Calculated properties

We ran DFT-HSE06 on orthorhombic Na2NiF4 [Pbam] (remark: the magnetic order is undecided) and found that its largest site-resolved magnetic moment is 1.75 Bohr magnetons, its saturation magnetisation μ_0M_s is 0.00 T and its energy advantage of parallel spin alignment over the best alternative arrangement is 0.0 meV per magnetic atom.

When triclinic Zn8RhTi7N16 [P1] is calculated with DFT-r2SCAN (remark: the magnetic order is undecided), the largest site-resolved magnetic moment is 0.39 Bohr magnetons, the saturation magnetisation μ_0M_s is 0.03 T and the energy advantage of parallel spin alignment over the best alternative arrangement is -1 meV per magnetic atom.

We ran DFT-r2SCAN on Sc3Mg4Al [P4mm] and found that its largest site-resolved magnetic moment is 0.19 Bohr magnetons, its saturation magnetisation μ_0M_s is 0.00 T and its unsigned degree of spin polarisation at EF is 4 %.

We ran r2SCAN+U on tetragonal Sr7Cu8GeO16 [I4mm] and found that its largest site-resolved magnetic moment is 0.56 Bohr magnetons, its saturation magnetisation μ_0M_s is 0.00 T and its energy advantage of parallel spin alignment over the best alternative arrangement is -134.2 meV per magnetic atom.

We ran DFT-r2SCAN on tetragonal Fe47CuGe16 [I4/mmm] and found that its largest site-resolved magnetic moment is 2.78 Bohr magnetons, its saturation magnetisation μ_0M_s is 1.82 T, its unsigned degree of spin polarisation at EF is 7 % and its energy advantage of parallel spin alignment over the best alternative arrangement is 67 meV per magnetic atom.

When Co2SbSe [P-6m2] is calculated with r2SCAN+rVV10, the largest site-resolved magnetic moment is 1.49 Bohr magnetons, the saturation magnetisation μ_0M_s is 0.46 T, the unsigned degree of spin polarisation at EF is 45 % and the energy advantage of parallel spin alignment over the best alternative arrangement is 4.5 meV per magnetic atom.

In the lab, Sr2LaFe3O9 (P-3c1) shows an ordered moment of 3.28 μB (for Fe, 5 K, neutron powder diffraction). We ran DFT-r2SCAN on Sr2LaFe3O9 [P-3m1] and found that its largest site-resolved magnetic moment is 3.53 Bohr magnetons, its saturation magnetisation μ_0M_s is 0.00 T and its energy advantage of parallel spin alignment over the best alternative arrangement is -37 meV per magnetic atom.

We ran B3LYP on Ca3Zr4V(AsO4)8 [Fmm2] (remark: the magnetic order is undecided) and found that its largest site-resolved magnetic moment is 2.31 Bohr magnetons and its saturation magnetisation μ_0M_s is 0.06 T.

We ran DFT-r2SCAN on tetragonal Pu2Tl3 [I4/mmm] and found that its largest site-resolved magnetic moment is 5.58 Bohr magnetons, its saturation magnetisation μ_0M_s is 0.00 T, its unsigned degree of spin polarisation at EF is 0.00 % and its energy advantage of parallel spin alignment over the best alternative arrangement is -36 meV per magnetic atom.

When cubic Fe11Si5 [Pm-3m] is calculated with DFT-r2SCAN (remark: the magnetic order is undecided), the largest site-resolved magnetic moment is 2.81 Bohr magnetons, the saturation magnetisation μ_0M_s is 1.09 T, the unsigned degree of spin polarisation at EF is 39 % and the energy advantage of parallel spin alignment over the best alternative arrangement is 14 meV per magnetic atom.

We ran OFR2 on tetragonal Ni6AlSi [P4/mmm] and found that its largest site-resolved magnetic moment is 0.22 Bohr magnetons, its saturation magnetisation μ_0M_s is 0.15 T, its unsigned degree of spin polarisation at EF is 70 % and its energy advantage of parallel spin alignment over the best alternative arrangement is 5 meV per magnetic atom.

When monoclinic Co23Rh24PdAs24 [Pm] is calculated with DFT-r2SCAN (remark: the magnetic order is undecided), the largest site-resolved magnetic moment is 0.98 Bohr magnetons, the saturation magnetisation μ_0M_s is 0.23 T, the unsigned degree of spin polarisation at EF is 47 % and the energy advantage of parallel spin alignment over the best alternative arrangement is 4 meV per magnetic atom.